Fe1 La1 Na1 O6 Ta1 (space group F4̄3m, #216); DFT-PBE (remark: doubtful); volume: 11.7 Å³/atom
Pb3 S1 Se2 (space group Immm, #71); DFT-PBEsol; volume: 27.5 Å³/atom
Bi1 O6 Pb2 Ta1 (space group P4/mmm, #123); SevenNet-0 (machine-learned potential); volume: 15.7 Å³/atom
Pb8Se7Te (space group C2/m), +1% biaxial strain in the (100) plane; MACE-MPA-0 (machine-learned potential); volume: 31.2 Å³/atom
TiNbSi2 (space group Immm), -1.2% uniaxial strain along [010]; DFT-PBEsol; volume: 14.8 Å³/atom
C2 N2 Nb3 Ta1 (space group Pmm2, #25), biaxial ε∥ = -0.75%, (100) plane; MACE-MPA-0 (machine-learned potential); volume: 11.0 Å³/atom
fluorite iridium dioxide (space group Fm3̄m, #225); r2SCAN+D3(BJ); volume: 9.8 Å³/atom [measured: IrO2 (P42/mnm): volume = 10.68 Å³/atom (diffraction)]
C1 Si3 Sn2 (space group P3m1, #156), biaxial ε∥ = +4.5%, (0001) plane; rev-vdW-DF2; volume: 22.7 Å³/atom